First-principles data

1. Sr2Pt3Cu [R-3m]: vdW-DF3-opt2 volume 19.3 Å³/atom
2. Al5P2As3 [I-4m2]: PBEsol+D3(BJ) volume 21.6 Å³/atom
3. OV [P4/nmm, No. 129]: DFT (LDA) volume 8.4 Å³/atom [observed: OV (Fm-3m): volume 8.57 Å³/atom (diffraction)]
4. NNbZr2 [P63/mmc, No. 194]: MS-PBEl volume 16.8 Å³/atom
5. PdPtTa10 [C2/m, No. 12]: DFT-HSE06 volume 17.4 Å³/atom
6. AuBiF6 [Fm-3m, No. 225]: DFT-PBEsol volume 20.2 Å³/atom
7. ClI5SnZr [P1, No. 1]: CAM-B3LYP (remark: doubtful: this method may have relaxed the cell to another structure than the given one) volume 44.8 Å³/atom
8. At3Cs2K [P-3m1, No. 164]: DFT-r2SCAN volume 57.7 Å³/atom
9. Co2Al2SnSi [Imma]: DFT-HSE06 volume 15.0 Å³/atom
10. CoMn3Si4Tb2 [C222, No. 21]: DFT-PBEsol volume 14.8 Å³/atom
11. AuBr2Cs [C2/m, No. 12]: DFT-HSE06 volume 57.9 Å³/atom
12. MgZn2O3 [I-4m2]: DFT-PBEsol volume 11.8 Å³/atom